{"compound": "MgScRhPt", "space_group": "P-42m", "method": "r2SCAN", "length of lattice vector a [Å]": 6.448, "length of lattice vector c [Å]": 6.168, "density [g/cm^3]": 9.514, "average nearest-neighbor distance ⟨d_NN⟩ [Å]": 2.737, "mean nearest-neighbour (NN) distance of scandium for a coordination number of 14 [Å]": 2.936}
{"compound": "AgF2", "space_group": "I4/mcm, #140", "method": "r2SCAN+SOC", "mean atomic volume [Å³/atom]": 13.8, "experiment": "AgF2 (Pbca): volume = 13.59 Å³/atom (diffraction)"}
{"compound": "Nb2W2O11", "space_group": "R-3m, #166", "method": "rVV10", "mean atomic volume [Å³/atom]": 15.9}
{"compound": "TiGe", "space_group": "Cmcm, #63", "system": "(001)-oriented surface, 5.5 Å film", "method": "vdW-DF2", "work function [eV]": 4.00}
{"compound": "Ba2Sr3Pd", "space_group": "Immm", "system": "(010) surface, 11.9 Å film", "method": "r2SCAN+rVV10", "surface energy γ [J/m2]": 0.45}
{"compound": "BeP2", "space_group": "C2/c, #15", "system": "(001)-oriented surface, 3.7 Å film", "method": "HISS", "remark": "doubtful: the gap is so narrow that the bands may be crossed or inverted", "calculated E_gap [eV]": 0.11}
{"compound": "ScNbSi", "space_group": "I4/mmm", "system": "(100) surface, 7.7 Å film", "method": "r2SCAN", "density of electronic states g(E) within roughly 0.2 eV on either side of the Fermi level [states/eV per atom]": 1.036}
{"compound": "ordered SrAg2Te0.5S1.5", "space_group": "Amm2, #38", "method": "r2SCAN", "ΔH_f [eV per atom]": -0.90}